ScCu2GaO4 (P-3m1) | r2SCAN | cell parameter a 3.092 angstrom | c-axis length 11.41 angstrom
α-Bi₂O₃ | PBEsol | cell parameter a 5.864 angstrom | b-axis length 8.072 angstrom | c-axis length 7.405 angstrom | ρ_calc 9.535 g/cm3 | average nearest-neighbour interatomic distance 2.181 angstrom | angle β between the conventional lattice vectors a and c 112.2 deg [measured: a = 5.849, b = 8.166, c = 7.51 Å (monoclinic alpha, P21/c setting, on the paper's own axes), density 9200 kg/m³ (bismite, 298 K)]
SnGeSiN4 (P21/m) | PBEsol | cell parameter a 8.091 angstrom | b-axis length 3.123 angstrom | c-axis length 8.198 angstrom | ρ_calc 5.026 g/cm3 | average nearest-neighbour interatomic distance 1.806 angstrom | angle β between the conventional lattice vectors a and c 118.5 deg
Mo₄S₅Se₃ (P3m1, no. 156), As incorporated on the S sublattice (site 3 of 5), 20% As substitution | r2SCAN+D3(BJ) | cell parameter a 3.230 angstrom | c-axis length 24.95 angstrom | average nearest-neighbor distance at the 3-coordinate dopant site 2.560 angstrom | relative variation of the volume per atom -0.135 %
HfCoNiSi₂ (I4̄m2, no. 119) | PBEsol | cell parameter a 3.682 angstrom | c-axis length 9.648 angstrom | ρ_calc 8.946 g/cm3 | average nearest-neighbour interatomic distance 2.356 angstrom | shortest interatomic distance 2.233 angstrom
TiW (Cmmm), Mn substituting for Ti, 1 in 16 | PBEsol | cell parameter a 3.138 angstrom | b-axis length 4.472 angstrom | c-axis length 4.412 angstrom | average nearest-neighbor distance at the 8-coordinate dopant site 2.636 angstrom | relative variation of the volume per atom -1.004 %
21R-SiC, B incorporated on the C sublattice (site 5 of 7), 4.76% B substitution | PBE | cell parameter a 3.101 angstrom | c-axis length 53.44 angstrom | average nearest-neighbor distance at the 4-coordinate dopant site 1.951 angstrom | relative variation of the volume per atom 1.073 %
L12 ScPd3 (Pm-3m), Al substituting for Pd, 1 in 24 | PBEsol | cell parameter a 3.943 angstrom | average nearest-neighbor distance at the 12-coordinate dopant site 2.779 angstrom | relative variation of the volume per atom -0.034 %
MoPt₂ (Immm, no. 71) | PBEsol | cell parameter a 2.743 angstrom | b-axis length 3.934 angstrom | c-axis length 8.261 angstrom | ρ_calc 18.11 g/cm3 | average nearest-neighbour interatomic distance 2.714 angstrom | shortest interatomic distance 2.700 angstrom [measured: a = 2.765, b = 3.938, c = 8.296 Å (diffraction, on the paper's own axes)]
Al3AsSb2 (P3m1), Si substituting for Sb (site 1 of 4), 1 in 12 | r2SCAN | cell parameter a 4.202 angstrom | c-axis length 21.03 angstrom | average nearest-neighbor distance at the 4-coordinate dopant site 2.435 angstrom | relative variation of the volume per atom -1.647 %
ZrO2 (Pnma) | PBEsol | cell parameter a 7.647 angstrom | b-axis length 3.428 angstrom | c-axis length 5.398 angstrom | ρ_calc 5.784 g/cm3 | average nearest-neighbour interatomic distance 2.090 angstrom | shortest interatomic distance 2.061 angstrom [measured: ZrO2 (phase not stated): density 6 g/cm³ (commercial gauge block ceramic)]
SnSi₃O₈ (C2, no. 5) | PBEsol | cell parameter a 7.218 angstrom | b-axis length 7.178 angstrom | c-axis length 7.235 angstrom